Calculated properties

- Sc3InAl4N8 [Cm], Ge substituting for Al (site 4 of 4), 1 in 8: HSE06 hybrid DFT (remark: doubtful: it includes the strain energy of another functional's geometry) substitution energy 4.55 eV
- (110)-oriented Ta2Pt surface [I4/mmm, no. 139], d_slab = 9.9 Å: TM E_vac − EF 4.39 eV
- AgZnInSe3 [Cm, no. 8]: sX-LDA calculated E_gap 0.79 eV
- TlNbOF4 [C2, no. 5], Ge at the Nb position (GeNb), 1/4 substitution: AM05 (remark: doubtful: it includes the strain energy of another functional's geometry) substitution energy 7.00 eV
- MoO2Cl2 (molybdenum(VI) dichloride dioxide), F at the O position (FO) (site 2 of 2) in a sheet, 1/8 substitution: PBEsol+DMFT long-time d-shell moment in the paramagnet (maximum over sites) 0.365 μB, largest instantaneous d-shell magnetic moment 1.617 μB
- ScIn2AlN4 [R-3m], neutral O interstitial, 32-atom cell, from the pure elements: r2SCAN meta-GGA energy of formation 0.37 eV
- tetragonal STO [I4/mcm, no. 140]: DD-r²SCANH calculated largest spacing between adjacent energy levels near the Fermi level 3.873 eV, calculated HOMO-LUMO gap 3.873 eV; vs experiment: band gap = 3.25 eV (perovskite, single crystal, 8 K, time-gated photoluminescence)
- WRu3Si2 [P4/mmm, no. 123], neutral W vacancy (VW), 24-atom supercell: r2SCAN meta-GGA average DOS within approximately ±0.4 eV of the Fermi level 0.432 states/eV per atom
- Ra2YMoO6 [Fm-3m, no. 225], neutral O vacancy (VO), 30 atoms per supercell, pure elements as reference: DFT (PBEsol) energy of formation 5.89 eV
- HfZr2Pt4Sb4 [Fmm2, no. 42], Co at the Pt position (CoPt), 1/12 substitution: DFT (PBEsol) (remark: doubtful) net spin magnetisation per cell 0.228 μB, maximum local spin moment 0.092 μB
- CaIn2PbBr6 [R3], neutral Ca-on-In antisite (site 1 of 2), 30-atom cell: HSE06 hybrid DFT calculated largest spacing between adjacent energy levels near the Fermi level 2.011 eV, calculated HOMO-LUMO gap 1.201 eV, net spin magnetisation per cell 1 μB, maximum local spin moment 0.233 μB
- (010)-oriented α-ruthenium tetraphosphide surface, d_slab = 11.6 Å: HSE06 hybrid DFT surface formation energy 1.95 J m⁻²
- (110)-oriented MgRh3In2 surface [P4/mmm, no. 123], d_slab = 9.0 Å: HSE06 hybrid DFT (remark: doubtful: it includes the strain energy of another functional's geometry) surface formation energy 1.57 J m⁻²
- stannite Cu2CdSnSe4 [I-42m]: r2SCAN meta-GGA cell parameter a 5.852 angstrom, cell length c 11.47 angstrom; vs experiment: a = 5.832 Å (tetragonal)
- Nb2Pt2S6TeSe [Cm, no. 8]: r²SCAN+D3(BJ) speed of sound (shear waves, polycrystal) 2.150 km s⁻¹, elastic Debye temperature θD 260.9 K
- Y4SeS2 [R-3m, no. 166], Cl at the S position (ClS), 1/8 substitution: DFT (PBEsol) substitution energy 1.60 eV
- Ba2Ir2SO3 [Pm, no. 6]: r2SCAN meta-GGA mean O–neighbor distance (2 nearest neighbors) 2.043 angstrom, mean S–neighbor distance (2 nearest neighbors) 2.295 angstrom
- AuInSn [P42/mmc], Ge substituting for Sn, 25% Ge: optB88-vdW average DOS within approximately ±0.4 eV of the Fermi level 0.390 states/eV per atom
- SiSbS3 [R-3, no. 148]: HSE06+D3(BJ) (remark: doubtful) index of refraction at 589 nm 3.617
- Mo2AlC [R3m], B substituting for C, 14.3% B: DFT-LDA average DOS within approximately ±0.4 eV of the Fermi level 0.558 states/eV per atom
- Sc6S5 [C2/m, no. 12]: HSE06 hybrid DFT (remark: doubtful: it includes the strain energy of another functional's geometry) enthalpy of formation -1.87 eV atom⁻¹
- Au12InSb3 [Fmm2, no. 42]: DFT (PBEsol) enthalpy of formation -0.01 eV atom⁻¹
- V4N2PAs [P-6m2, no. 187]: HSEsol average DOS within approximately ±0.4 eV of the Fermi level 0.481 states/eV per atom
- BeAs2 [P21/c], (100) surface, 8.4 Å film: DFT (PBEsol) CBM depth below vacuum 4.01 eV